Calculated properties

BiTe [P63/mmc] | LDA | density of states within about 0.2 eV of the Fermi energy: 0.820 states/eV per atom | average vF: 4.712 10⁵ m/s
TiNb2CN2 [P3m1] | r²SCAN | density of states within about 0.2 eV of the Fermi energy: 0.435 states/eV per atom
sulfur [P3221] | PBEsol+D3 | average volume per atom: 21.6 Å³/atom [expt.: S (Fddd): volume 25.76 Å³/atom (298 K, diffraction)]
NaCaVO4 [Cmcm] | r²SCAN | largest on-site spin moment: 0.000 Bohr magnetons
ordered MoS0.5Se1.5 [P-3m1] | LDA | theoretical minimum direct band gap: 1.369 eV
SnWO5 [Pm] | GGA-PBEsol (remark: without LO-TO splitting) | maximum zone-center phonon frequency (no LO-TO splitting): 876 1/cm
KNaBr3 [R-3c] | PET-OMat-S (machine-learned potential) | softest optical mode frequency at q = 0 (negative if unstable): 20.74 1/cm
MgCu2SnS4 [I-4] | PET-OMAD-S (machine-learned potential) | formation energy from the elements: -0.63 eV atom⁻¹
Co3NiSi8 [Pm-3m], +1.6% uniaxial strain along [001] | GGA-PBE | ρ: 4.887 g/cm^3 | nearest-neighbor distance averaged over all atoms: 2.329 Å | minimum first-shell distance around Co: 2.326 Å | distance from cobalt to the furthest atom in its first coordination sphere: 2.329 Å | average transverse strain: -0.642 %
Sr2ZrSnO6 [P4/mmm] | AM05 (remark: doubtful) | me*: 0.39 m0
NbWAl6 [P4/mmm], at 8 GPa | r²SCAN | softest optical mode frequency at q = 0 (negative if unstable): 136.0 1/cm
SrMg2SnH8 [P-3m1] | LDA | formation energy from the elements: -0.08 eV atom⁻¹
NaMgHBr2 [Pmmm], at 1 GPa | GW (G₀W₀@PBE) | theoretical minimum direct band gap: 6.090 eV
TeSe5 [P1], -3% uniaxial strain along [001], other dimensions held | revPBE+D3(BJ) | theoretical energy gap: 0.42 eV
BST50 [P4/mmm], +3% biaxial strain in the (001) plane | CHGNet 0.3.0+D3(BJ) (machine-learned potential) | average volume per atom: 12.9 Å³/atom
ruthenium, -1.5% biaxial strain in the (10-10) plane | PET-OMAD-S (machine-learned potential) | average volume per atom: 13.0 Å³/atom [expt.: unstrained Ru (P63/mmc): volume 13.57 Å³/atom (diffraction)]
Mg2TiSiO6 [R3], +3% uniaxial strain along [0001] | rigid-ion Morse (force field) (remark: without LO-TO splitting) | maximum zone-center phonon frequency (no LO-TO splitting): 835 1/cm
monoclinic InGaO3 [C2/m], +1.6% biaxial strain in the (001) plane, other dimensions held | GGA-PBEsol | total energy per atom referenced to zero strain: 5.951 meV/atom | mean biaxial stress (tension positive): 5.063 GPa
CrAu7 [Fm-3m] | optB88-vdW (remark: doubtful: it includes the strain energy of another functional's geometry) | formation energy from the elements: 0.07 eV atom⁻¹
ordered W0.5Mo0.5O2 [P-6m2], at 4 GPa | rev-vdW-DF2 | average volume per atom: 10.9 Å³/atom
reidite (ZrSiO4) [I41/a] | LDA | theoretical minimum direct band gap: 4.194 eV
Cu2WS4 [P-42m], +1.5% biaxial strain in the (001) plane | PBE+D3(BJ) | lattice constant a: 5.460 Å | c-axis lattice parameter: 5.020 Å | ρ: 4.873 g/cm^3 | nearest-neighbor distance averaged over all atoms: 2.265 Å | minimum first-shell distance around W: 2.244 Å | distance from tungsten to the furthest atom in its first coordination sphere: 2.244 Å [expt.: unstrained Cu2WS4 (P-42m): a = 5.424, c = 5.234 Å (powder, X-ray diffraction)]
ordered NiGe0.25Si0.75 [Pm], +1.6% biaxial strain in the (001) plane | GGA-PBE | density of states within about 0.2 eV of the Fermi energy: 0.281 states/eV per atom | total energy per atom referenced to zero strain: 4.899 meV/atom | mean biaxial stress (tension positive): 3.823 GPa
Cs2V2Bi2O7 [Imm2] | PBE+U | average volume per atom: 24.2 Å³/atom
InFe2GaO6 [P-3m1], -0.75% biaxial strain in the (10-10) plane | GGA-PBE | theoretical energy gap: 0.00 eV
bismuth oxyfluoride [R-3m], -3.6% biaxial strain in the (0001) plane | SevenNet-l3i5 (machine-learned potential) | total energy per atom referenced to zero strain: 18.09 meV/atom | mean biaxial stress (tension positive): -5.044 GPa
FePtNi6 [Cmcm], +1.5% biaxial strain in the (010) plane | PET-OMat-S (machine-learned potential) | total energy per atom referenced to zero strain: 5.815 meV/atom | mean biaxial stress (tension positive): 5.288 GPa
Al4Te2SeS [P3m1], at 8 GPa | MACE-MPA-0+D3(BJ) (machine-learned potential) | average volume per atom: 22.2 Å³/atom
ZnGeSn2N4 [I-4], -2.4% biaxial strain in the (001) plane | GGA-PBEsol | perpendicular strain ε⊥ along the (001) normal: 3.370 %
SnPb [Fm-3m], on the lattice of SnSb | GGA-PBE (remark: doubtful) | average vF: 15.08 10⁵ m/s
cubic calcium hafnate, at 9 GPa | r²SCAN (remark: doubtful) | orientationally averaged effective hole mass (harmonic average): 1.232 m0
SnSiO4 [Cmmm] | SevenNet-l3i5+D3(BJ) (machine-learned potential) | formation energy from the elements: -2.12 eV atom⁻¹